| Crystal | Space group | Case | Theory | Energy above the Pourbaix hull at pH = 13 and E = 1.23 V [eV/atom] | Fraction of non-O, non-H atoms dissolved or released as gas at pH 13 and 1.23 V [%] | V(O-containing solid products)/V(parent) at pH 13, E = 1.23 V |
|---|---|---|---|---|---|---|
| Sr5Co2Fe2O11 | I4/mmm | pH: 13 | a Pourbaix diagram (r²SCAN+U, with tabulated energies of ions and oxides) | 0.26 | 56 | 0.4 |
| GeH2MgO4 | P21/c | pH: 13 | a Pourbaix diagram (r²SCAN+rVV10, with tabulated energies of ions and oxides) | 0.03 | 50 | 0.6 |